optB88-vdW run on Hf3Zr2S9Se (space group Cm), I substituting for S (site 4 of 9), 1 in 18 finished: calculated maximum bandgap in the neighbourhood of the Fermi energy = 1.006 eV, calculated gap between the highest occupied and lowest unoccupied levels = 0.000 eV
DFT (PBEsol) run on rocksalt yttrium nitride finished: average volume per atom = 14.3 Å³/atom; vs measured: volume = 14.65 Å³/atom (diffraction)
EAM (force field) run on Au5AgPt6 (space group I4mm) finished: Hill shear modulus = 39.31 GPa, Young's modulus (Voigt–Reuss–Hill average) = 110.3 GPa, highest zone-center phonon frequency of the computed cell = 159.5 cm⁻¹, excess enthalpy over a mechanical mixture of P4/mmm PtAu and P4/mmm PtAg = -2.148 meV per atom
DFT (PBEsol) run on TiZrHfN3 (space group P3m1), point defect Mo_Ti, (0001)-oriented, in-plane biaxial strain of +3%, 1 of 4 sites doped finished: energy of substitution = 2.67 eV
r²SCAN+D4 run on (110)-oriented CdAu2Ca surface (space group Fm-3m), 9.7 Å slab (remark: doubtful) finished: electronic DOS in a window of about ±0.2 eV centered on the Fermi energy = 0.466 states/eV per atom
RPBE run on LaH2F (space group P6/mmm) finished: calculated maximum bandgap in the neighbourhood of the Fermi energy = 2.485 eV, calculated gap between the highest occupied and lowest unoccupied levels = 2.485 eV
DFT (PBEsol) run on magnesium indium sulfide (space group Fd-3m) finished: formation energy from the elements = -0.85 eV atom⁻¹
MACE-MPA-0 (machine-learned potential) run on BiSbS3, sheet finished: formation energy from the elements = -0.30 eV atom⁻¹
DFT (PBE) run on HgZnTe2 (space group R3m), (11-20) surface, 4.5 Å film finished: ionization potential = 5.27 eV
DFT (PBE) run on (110)-oriented Pd2CoMn surface (space group Pmmm), 6.7 Å slab finished: electronic DOS in a window of about ±0.2 eV centered on the Fermi energy = 1.000 states/eV per atom, spin polarization ratio near the Fermi energy = -74.46 %, maximum site-projected spin moment = 3.986 μ_B
DFT (PBEsol) run on ZrSiTe (space group P4/nmm), (100) surface, 7.4 Å film finished: mean nearest-neighbour distance = 2.694 Å, slab thickness between the outermost nuclei = 5.888 Å, shortest interatomic distance d_min = 2.468 Å
DFT (PBEsol) run on HfPbSrBaO6 (space group F-43m) finished: crystal density = 8.020 g/cm^3, mean nearest-neighbour distance = 2.236 Å, a-axis lattice constant = 8.365 Å, mean nearest-neighbour (NN) distance of barium for a coordination number of 12 = 2.958 Å, mean nearest-neighbour (NN) distance of strontium for a coordination number of 12 = 2.958 Å
HSE06 hybrid DFT run on GeSiN2O (space group Cm) finished: calculated maximum bandgap in the neighbourhood of the Fermi energy = 5.211 eV, calculated gap between the highest occupied and lowest unoccupied levels = 5.211 eV
DFT-LDA run on BN (space group P-6m2) finished: average volume per atom = 8.5 Å³/atom; vs measured: BN (F-43m): volume = 5.91 Å³/atom (diffraction)
DFT (PBE) run on zirconium diboride (space group Cmmm) finished: electronic DOS in a window of about ±0.4 eV centered on the Fermi energy = 0.099 states/eV per atom, ħω_p (directional average) = 4.343 eV, direction-averaged ρλ = 23.67 10⁻¹⁶ Ω m²
PET-MAD-S 1.6 (machine-learned potential) run on Y2Sc3InN6 (space group Pm) finished: average volume per atom = 14.9 Å³/atom
r2SCAN meta-GGA run on CrCaF4 (space group I4/mcm) finished: a-axis lattice constant = 5.428 Å, cell parameter along the c axis = 10.60 Å; vs measured: a = 5.45, c = 10.62 Å (KBrF4 type)
PET-OMat-S+D3(BJ) (machine-learned potential) run on antimony selenide (space group Pnma) finished: average volume per atom = 26.4 Å³/atom; vs measured: volume = 26.92 Å³/atom (diffraction)
DFT (PBEsol) run on (110)-oriented full-Heusler Co2FeGe surface, 4.0 Å slab (remark: doubtful) finished: electronic DOS in a window of about ±0.2 eV centered on the Fermi energy = 0.887 states/eV per atom
DFT (PBEsol) run on (11-20)-oriented AlGa2InSb4 surface (space group P3m1), 6.6 Å slab finished: ionization potential = 4.96 eV
DFT-LDA run on SnSi2GeO8 (space group P1), neutral O vacancy (site 6 of 8), 24-atom cell, from the pure elements (remark: doubtful: it includes the strain energy of another functional's geometry) finished: E_form = 4.31 eV
r2SCAN meta-GGA run on Ge3H, ultrathin sheet, Cl-terminated in place of the outermost H finished: electron affinity (EA) = 5.47 eV
MACE-MPA-0 (machine-learned potential) run on (11-20)-oriented BAlSb2 surface (space group R3m), 4.0 Å slab finished: γ_surf = 0.39 J m⁻²
DFT (PBEsol) run on CuAg2, (0001) slab, film thickness ~13 Å, {111}-oriented with respect to the parent cubic axes finished: a-axis lattice constant = 2.798 Å, mean nearest-neighbour distance = 2.657 Å, vertical height h between the lowest and highest atoms = 10.83 Å
DFT-LDA run on Ti2ZrHfSe8 (space group P2/m), point defect P_Se (site 3 of 4), site fraction 1/16 (remark: doubtful: it includes the strain energy of another functional's geometry) finished: energy of substitution = 1.65 eV
DFT (PBE) run on TiSnO4 (space group Pmn21) finished: crystal density = 5.480 g/cm^3, mean nearest-neighbour distance = 2.008 Å, a-axis lattice constant = 3.104 Å, unit cell dimension b = 9.501 Å, cell parameter along the c axis = 4.738 Å, mean nearest-neighbour (NN) distance of titanium for a coordination number of 6 = 1.994 Å
DFT (PBEsol) run on (100)-oriented MoWSi4 surface (space group C2/m), 15.7 Å slab (remark: doubtful: it includes the strain energy of another functional's geometry) finished: γ_surf = 2.69 J m⁻²
DFT (PBEsol) run on ZnCd2HgO4 (space group P3m1) finished: formation energy from the elements = -0.88 eV atom⁻¹
PBE+D3(BJ) run on β-indium monoselenide (space group P63/mmc), point defect I_Se, site fraction 1/16 (remark: doubtful) finished: energy of substitution = 0.72 eV
DFT-LDA run on MgZn2S3 (space group Cc), (010) surface, 5.7 Å film finished: electron affinity (EA) = 3.46 eV
DFT (PBEsol) run on (101)-oriented SrBaCl4 surface (space group P4/mmm), 8.2 Å slab finished: mean nearest-neighbour distance = 3.012 Å, slab thickness between the outermost nuclei = 6.276 Å, shortest interatomic distance d_min = 2.967 Å
r2SCAN meta-GGA run on HgSb2O6 (space group P-31m) finished: formation energy from the elements = -1.35 eV atom⁻¹